Calculated properties

DFT (LDA) predicts that MgIn2Se4 (I-42m) has a volume of 26.9 Å^3/atom.
GFN1-xTB (tight binding) gives In5As4Sb (R3m) (+0.75% uniaxial strain along [11-20]) a volume of 29.4 Å^3/atom.
DFT (PBEsol) predicts that orthorhombic perovskite NbKO₃ (-0.8% biaxial strain in the (010) plane) has a volume of 12.7 Å^3/atom. As measured, unstrained NbKO3 (Amm2) has a volume of 12.94 Å³/atom (diffraction).
DFT (PBEsol) gives Li₂ThSr₂S₅ (C2/m, No. 12) a volume of 22.5 Å^3/atom.
DFT (LDA) predicts that Ga₃IrLa (I4mm, No. 107) has a volume of 18.9 Å^3/atom.
DFT (r2SCAN) predicts that ordered Ga₀.₅Al₀.₅As (Pmn2₁, No. 31) has a volume of 22.8 Å^3/atom.
DFT (r2SCAN) predicts that Mg2Pb2PAs3 (C2) has a volume of 28.5 Å^3/atom.
DFT (PBEsol) gives CrB-type YSi (Cmcm) (-1.5% uniaxial strain along [010]) a volume of 20.8 Å^3/atom.